Calculated properties

tetragonal N<sub>4</sub>NbTa<sub>2</sub>Zr(110) in P4mm, 11.0 Å thick film
functional: PBEsol
work function φ: 2.87 eV

cubic Hf<sub>3</sub>NZr in Pm-3m, neutral zirconium vacancy, supercell of 35 atoms
functional: r2SCAN
average displacement of first-nearest-neighbor atoms away from the defect site: 0.032 Å
largest displacement magnitude among host-lattice atoms: 0.061 Å

Rh3Ni5 in Cmmm
functional: SevenNet-l3i5 (machine-learned potential)
formation energy from the elements: 0.05 eV/atom

monoclinic S<sub>2</sub>SnSr(010) in Cm, 11.7 Å thick film
functional: HSE06
theoretical energy gap: 2.08 eV

In5AlP3Sb3 in Cm, Sn substituting for Sb (next to 4 In), 1 in 9
functional: SCAN+rVV10
remark: doubtful: it includes the strain energy of another functional's geometry
ΔE<sub>sub</sub>: 0.67 eV

hexagonal PdSiTi in P-62m, manganese dopant on a titanium site, 1/9 substitution
functional: HSE06
density of states N(E) averaged over approximately E<sub>F</sub> ± 0.4 eV: 0.368 states/eV per atom
spin polarisation in the vicinity of the Fermi level: 6.61 %
total magnetic moment per cell: 2.342 μ_B
largest local spin magnetic moment μ<sub>spin</sub>: 4.310 μ_B

tetragonal Ga<sub>3</sub>La<sub>2</sub>SnZn<sub>4</sub> in P-4m2
functional: LDA
density of states N(E) averaged over approximately E<sub>F</sub> ± 0.4 eV: 0.269 states/eV per atom

orthorhombic PPd<sub>2</sub>Sn in Pnma
functional: PBEsol
remark: without LO-TO splitting
highest Γ-point phonon frequency: 330 cm⁻¹

orthorhombic Ag<sub>2</sub>Al<sub>2</sub>La in Cmme, lithium dopant on a silver site (4-fold site), 1/12 substitution
functional: r2SCAN+SOC
density of states N(E) averaged over approximately E<sub>F</sub> ± 0.4 eV: 0.561 states/eV per atom

tetragonal Ag<sub>4</sub>Br<sub>4</sub>S<sub>3</sub>Sr<sub>4</sub>Te in I4mm
functional: r2SCAN
theoretical energy gap: 1.21 eV

monoclinic Mo<sub>5</sub>Nb in C2/m
functional: PET-OMAD-S (machine-learned potential)
bulk modulus B: 242 GPa

cubic FeW<sub>3</sub> in Fm-3m
functional: PET-OMat-S (machine-learned potential)
polycrystalline longitudinal sound velocity: 4.526 km s⁻¹
S-wave velocity of the polycrystalline material: 2.177 km s⁻¹
Debye temperature from elastic constants: 296.8 K

trigonal CoCs<sub>2</sub>FSSe in P3m1
functional: PBEsol
average volume per atom: 22.3 Å³/atom

HfNiSc, (001) film, thickness ≈ 8 Å, indices referred to the ordered cell
functional: TASK
work function φ: 2.38 eV

rhombohedral K<sub>4</sub>P<sub>2</sub>Zn in R-3m
functional: PBEsol
cell parameter a: 5.580 Å
c lattice constant: 25.94 Å
mass density: 2.021 g/cm^3
average nearest-neighbor distance: 2.811 Å
average nearest-neighbor distance around K (CN = 9): 3.558 Å
measured: a = 5.664 Å (single crystal, single-crystal X-ray diffraction)

rhombohedral ordered ScP<sub>0.5</sub>As<sub>0.5</sub> in R-3m, neutral phosphorus vacancy, 28-atom supercell, referenced to the pure elements
functional: PBEsol
ΔE<sub>f</sub>: 3.19 eV

WCo5 in P-62m, V substituting for W, 1 in 6
functional: r2SCAN
remark: doubtful
ΔE<sub>sub</sub>: -0.77 eV

orthorhombic Ca<sub>2</sub>GeNb<sub>2</sub>Sn in Cmcm
functional: HSE06
remark: doubtful: it includes the strain energy of another functional's geometry
formation energy from the elements: -0.37 eV/atom

hexagonal CmCl<sub>3</sub>(0001) in P6<sub>3</sub>/m, 6.2 Å thick film
functional: HSE06
total magnetic moment per atom: 1.75 Bohr magnetons per atom

WC-type NNb, cadmium dopant on a niobium site, 1/18 substitution
functional: r2SCAN+SOC
density of states N(E) averaged over approximately E<sub>F</sub> ± 0.4 eV: 0.205 states/eV per atom

AgPd3Zn2Si4 in C2
functional: PET-OMAD-S (machine-learned potential)
formation energy from the elements: -0.26 eV/atom

monoclinic Br<sub>4</sub>InOTa in C2, sheet, 2-layer slab
functional: rVV10
IP: 6.18 eV

ZrTa2Nb3 in P4/mmm
functional: r2SCAN+SOC
density of states N(E) averaged over approximately E<sub>F</sub> ± 0.4 eV: 1.390 states/eV per atom

cubic BeTe in F-43m
functional: r2SCAN
cell parameter a: 5.658 Å
measured: a = 5.61 Å (sphalerite)